Q: What does r²SCAN+rVV10 give for tetragonal Tl3InCl6 [P42/m, no. 84]?
A: The V/N is 27.3 Å³/atom.

Experiment gives C5H5N5O (P21/c) a volume of 8.75 Å³/atom (120 K, diffraction).
Task: estimate the r²SCAN+rVV10 result for C5H5N5O [P21/c].
Answer: V/N 9.1 Å³/atom

Task: estimate the r2SCAN result for orthorhombic Sc2W3Si4 [Pnma, no. 62].
Answer: V/N 15.5 Å³/atom

Task: estimate the r2SCAN result for orthorhombic KHfON [Pca21, no. 29].
Answer: V/N 18.7 Å³/atom

Task: estimate the r²SCAN+rVV10 result for hexagonal Y6PtSb2 [P-62m, no. 189].
Answer: V/N 27.3 Å³/atom

Q: What does r²SCAN+U give for trigonal FeGaTeO6 [P-31c, no. 163]?
A: The V/N is 10.6 Å³/atom.

Task: estimate the r2SCAN result for monoclinic CoRuS4 [P21/c, no. 14].
Answer: V/N 14.9 Å³/atom

In the lab, KBe2(BO3)F2 (R-3c) shows a volume of 11.77 Å³/atom (298 K, diffraction).
Q: What does r2SCAN give for rhombohedral potassium fluoroboratoberyllate [R-3c, no. 167]?
A: The V/N is 11.6 Å³/atom.

Task: estimate the r2SCAN result for monoclinic KMg2AlF8 [C2/m, no. 12].
Answer: V/N 13.2 Å³/atom

Task: estimate the r2SCAN result for monoclinic Hf2Mo4Ga3C3 [C2/c, no. 15].
Answer: V/N 14.0 Å³/atom

Q: What does r²SCAN+rVV10 give for monoclinic CsAgPS3 [C2/m, no. 12]?
A: The V/N is 27.3 Å³/atom.

Task: estimate the r2SCAN result for YMgZn5 [Pnma].
Answer: V/N 16.9 Å³/atom

Q: What does r2SCAN give for SrCu3Ga2 [P6/mmm]?
A: The V/N is 17.0 Å³/atom.

Task: estimate the r2SCAN result for monoclinic LaBiO4 [C2/c, no. 15].
Answer: V/N 14.9 Å³/atom

When C6H11Cd2Cl5N2O3 (P-1) is measured, the volume is 13.33 Å³/atom (296 K, diffraction).
Task: estimate the r²SCAN+rVV10 result for triclinic C6H11Cd2Cl5N2O3 [P-1, no. 2].
Answer: V/N 12.6 Å³/atom

Task: estimate the r2SCAN result for monoclinic SrAc2PtO6 [P21/c, no. 14].
Answer: V/N 15.3 Å³/atom

Task: estimate the r2SCAN result for Y6CoPt2 [P21/c].
Answer: V/N 26.0 Å³/atom

When NH4K5Zn4Sn5S17 (I-4m2) is measured, the volume is 25.66 Å³/atom (293 K, diffraction).
Q: What does r²SCAN+rVV10 give for tetragonal NH4K5Zn4Sn5S17 [I-4m2, no. 119]?
A: The V/N is 24.8 Å³/atom.

Task: estimate the r²SCAN+rVV10 result for triclinic C30H26F8N4O2 [P-1, no. 2].
Answer: V/N 9.1 Å³/atom

Q: What does r2SCAN give for Ti3PdAl2 [Cmmm]?
A: The V/N is 15.9 Å³/atom.

Q: What does r²SCAN+rVV10 give for monoclinic C10H6Cu3N16O4 [P21/c, no. 14]?
A: The V/N is 10.8 Å³/atom.

Q: What does r²SCAN+rVV10 give for tetragonal SrAu2Sb2 [P4/nmm, no. 129]?
A: The V/N is 25.5 Å³/atom.

Measurements on NiSn (P63/mmc) find a volume of 18.18 Å³/atom (diffraction).
Q: What does r2SCAN give for hexagonal NiSn [P63/mmc, no. 194]?
A: The V/N is 17.0 Å³/atom.

Q: What does r2SCAN give for tetragonal MoZnAl2 [I-4m2, no. 119]?
A: The V/N is 14.5 Å³/atom.

Task: estimate the r2SCAN result for orthorhombic Sr2Pd4Sn3 [Cmce, no. 64].
Answer: V/N 21.9 Å³/atom

Task: estimate the r2SCAN result for orthorhombic NbCoB [Pnma, no. 62].
Answer: V/N 10.8 Å³/atom

Q: What does r2SCAN give for tetragonal CaPdZnSi2 [I-4m2, no. 119]?
A: The V/N is 17.3 Å³/atom.

Task: estimate the r2SCAN result for rhombohedral Y3MnCo8 [R3m, no. 160].
Answer: V/N 14.7 Å³/atom

Q: What does r2SCAN give for monoclinic Na3DyEr2S6 [C2/m, no. 12]?
A: The V/N is 22.3 Å³/atom.

Task: estimate the r2SCAN result for tetragonal Li4PaS5 [I4/m, no. 87].
Answer: V/N 18.7 Å³/atom

Task: estimate the r2SCAN result for orthorhombic NiCu3Au2 [Cmmm, no. 65].
Answer: V/N 13.3 Å³/atom

Measurements on BaLu2CuO5 (Pnma) find a volume of 13.18 Å³/atom (diffraction).
Task: estimate the r2SCAN result for green phase Lu-211.
Answer: V/N 13.1 Å³/atom